First-principles data

crystal & symmetry & case & method & remark & result & measured \\
\hline
tetragonal GeO$_2$ & I4$_1$/amd & - & r2SCAN & doubtful: it includes the strain energy of another functional's geometry & formation energy -1.7 eV/atom & GeO2 (quartz form, P3121): formation enthalpy = -1.8658 eV/atom (298 K) \\
monoclinic IrPdGeSi & Pm & - & PET-OMat-S (machine-learned potential) & - & K$_0$ 159 GPa & - \\
trigonal GaAlSb$_2$ & P3m1 & - & r2SCAN & - & theoretical E$_g$^dir 0.528 eV & - \\
Hf2Si2PBr & P4mm & on the lattice of Hf2Si2PCl & PET-OMAD-S (machine-learned potential) & - & K$_0$ 143 GPa & - \\
CsCl-type RuGa & - & - & RPBE & - & atomic volume 14 A^3/atom & volume = 13.64 Å³/atom (diffraction) \\
rhombohedral ScLu$_2$AlO$_6$ & R3 & - & SevenNet-l3i5 (machine-learned potential) & - & formation energy -3.4 eV/atom & - \\
Mo$_2$Se$_3$S & - & 2D sheet & HSE06@PBE & doubtful & valence band maximum below the vacuum level 5.7 eV & - \\
tetragonal YScInN$_3$ & I4mm & biaxially strained by +2% in the (100) plane, cell otherwise fixed & WC & doubtful & conduction-band effective mass 0.29 m_e & - \\
orthorhombic Al$_2$TiO$_5$ & Cmc2$_1$ & ε_[010] = +3%, uniaxial & PET-MAD-S 1.6 (machine-learned potential) & - & ΔE vs. the undeformed cell 7.933 meV/atom; uniaxial stress σ (positive in tension) 8.117 GPa & - \\
Hf2Zr3TaN6 & P3m1 & -3% biaxial strain in the (0001) plane & LDA & - & D(E) averaged from about 0.4 eV below to about 0.4 eV above E$_F$ 0.311 states/eV per atom & - \\
ReW3Se8 & P-6m2 & [11-20] axis strained by +1.6%, remaining dimensions unchanged & PBE+D3(BJ) & - & average distance from each atom to its closest neighbor 2.529 angstrom; shortest Se–neighbor distance in the first coordination shell 2.518 angstrom; largest Se–ligand distance in the first coordination shell 2.543 angstrom & - \\
YHf2Zr & Pmm2 & - & revPBE & - & atomic volume 25 A^3/atom & - \\
BiInSb$_2$Te$_6$ & - & 2D sheet, both in-plane lattice constants changed by +2.4% & PBEsol & - & ΔE vs. the undeformed cell 7.129 meV/atom; average in-plane stress (tensile positive) 1.593 N/m & - \\
tetragonal RbNi$_2$As$_2$ & I4/mmm & - & SCAN & - & atomic volume 21 A^3/atom & - \\
cubic Mg$_3$Cu$_3$As$_4$ & P$\bar{4}$3m & - & revPBE+D3(BJ) & - & D(E) averaged from about 0.2 eV below to about 0.2 eV above E$_F$ 0.506 states/eV per atom & - \\
1T-TiSe2 & P-3m1 & -0.75% biaxial strain in the (0001) plane & PBE+D3(BJ) & without LO-TO splitting & highest optical phonon frequency at Γ 318 cm⁻¹ & - \\
cubic perovskite RbZnF$_3$ & - & -1% equibiaxial strain in (110) & PBEsol & - & lowest zone-centre optic mode frequency (negative when imaginary) 114.9 cm⁻¹; average ε$_∞$ 2.556; directionally averaged long-wavelength refractive index 1.599 & unstrained RbZnF3 (Pm-3m): refractive index = 1.508 (powder, at 589 nm, grain immersion) \\
orthorhombic Ge$_3$Si$_7$ & Imm2 & at 2 GPa & PBEsol0 & - & theoretical E$_g$ 1.5 eV & Si0.7Ge0.3 (alloy, amorphous): optical gap = 1.55 eV (film, hydrogenated (a-Si1-xGex:H), glow discharge) \\
hexagonal WN$_2$ & P$\bar{6}$m2 & +2% strain along the [1$\bar{1}$00] axis, no transverse cell relaxation & PBEsol & - & lowest zone-centre optic mode frequency (negative when imaginary) 545.4 cm⁻¹; average ε$_∞$ 13.83; directionally averaged long-wavelength refractive index 3.719 & - \\
rhombohedral InGa$_3$AlP$_5$ & R3m & +1.5% equibiaxial strain in (0001) & PBEsol & - & hole eff. mass (directional harmonic avg.) 0.248 m_e; ΔE vs. the undeformed cell 5.081 meV/atom; mean in-plane normal stress in the tension-positive convention 2.504 GPa & - \\
orthorhombic CdSn$_3$S$_3$Te & Pmm2 & - & PET-OMat-S (machine-learned potential) & - & atomic volume 26 A^3/atom & - \\
NiAs-type CrSb & P6$_3$/mmc & at 10 GPa & LDA & - & length of lattice vector a 3.791 angstrom; unit cell dimension c 5.492 angstrom; mass per unit volume 8.443 g cm⁻³; average distance from each atom to its closest neighbor 2.584 angstrom; shortest Sb–neighbor distance in the first coordination shell 2.584 angstrom; largest Sb–ligand distance in the first coordination shell 2.584 angstrom & CrSb (NiAs type, P63/mmc) at ambient pressure: a = 4.13, c = 5.45 Å; CrSb (hexagonal, P63/mmc) at ambient pressure: density = 7.11 g/cm³ (298 K) \\
rhombohedral Ga$_2$NP & R3m & at the lattice parameters of Al$_2$NP & PBE & - & D(E) averaged from about 0.2 eV below to about 0.2 eV above E$_F$ 0.076 states/eV per atom & - \\
NaGaTe2 & I-42d & - & PET-OMat-S (machine-learned potential) & doubtful: it relaxed to a cell whose proportions differ from the given one's by over 8% & atomic volume 35 A^3/atom & - \\